Crystal  Space group  experiment  Functional  Remark  Result
NaGaTe₂  I4/mcm, No. 140  -  r2SCAN+rVV10  -  shear modulus 11 GPa; modulus of elasticity in tension 28 GPa
Ca2Cu3Ge5  Ibam  -  r²SCAN  -  formation energy per atom -0.34 eV per atom
La7Ni16  I-42m  -  r²SCAN  -  net spin moment 0.00 μB/atom
KTa₂Te₄ (201̄) surface  C2/m, No. 12  -  r²SCAN  -  workfunction 4.98 eV
LiBeN  P2₁/c, No. 14  -  r2SCAN+rVV10  -  D_calc 1.99 g cm⁻³; E_compound − E_competing phases 6 meV/atom; cohesive energy (E_coh) 4.46 eV per atom
Li₂BaTe₂  P3̄m1, No. 164  -  an estimate of Ce³⁺'s light (PBEsol ΔSCF and a learned potential's force constants)  -  predicted Stokes shift ΔS of the Ce³⁺ activator 0.16 eV; predicted full width at half maximum of each of the two Ce³⁺ emission sub-bands at room temperature 154 meV
kesterite Cu₂ZnGeTe₄  -  -  r2SCAN+rVV10  -  Wulff shape elongation 1.08; flatness of the equilibrium crystal shape 1; surface area fraction of the dominant form on the equilibrium crystal shape 26 %; ⟨γ⟩_Wulff 0.55 J/m2; formation energy of a 5-nanometer particle -0.093 eV per atom; particle sphericity from the Wulff construction 0.96
Hf₄AlC₂  Cmcm, No. 63  -  GGA-PBEsol  -  compression modulus 168 GPa
Ba₄Zn₃Al (001) surface  Pmm2, No. 25  -  RPBE  -  RPBE E_ads(NH₃, molecular) -0.40 eV
scheelite-type EuMoO₄  -  -  HSE  the magnetic order is undecided  net spin moment 1.17 μB/atom
Ag2CdGeS4  Pmn21  Ag2CdGeS4 (orthorhombic): band gap = 2.32 eV; Ag2CdGeS4 (orthorhombic, Pna2_1, Pna21): band gap = 2.32 eV  HSE  -  calculated lowest direct bandgap 1.78 eV; calculated band gap with SOC 1.78 eV
MoIr₃ (110) surface  Pm3̄m, No. 221  -  r²SCAN  -  workfunction 4.70 eV
ZnGa₂GeO₆  R3, No. 146  -  r²SCAN  -  calculated band gap 3.02 eV
Ca₂Rh₃Si₅ (111) surface  C2/c, No. 15  -  r²SCAN  -  workfunction 3.92 eV
Cs₂SrF₄  I4/mmm, No. 139  -  r²SCAN  -  shear modulus 14 GPa; modulus of elasticity in tension 37 GPa
ThNi₂In  Pmma, No. 51  -  r²SCAN  -  atomic volume 18.9 Å^3/atom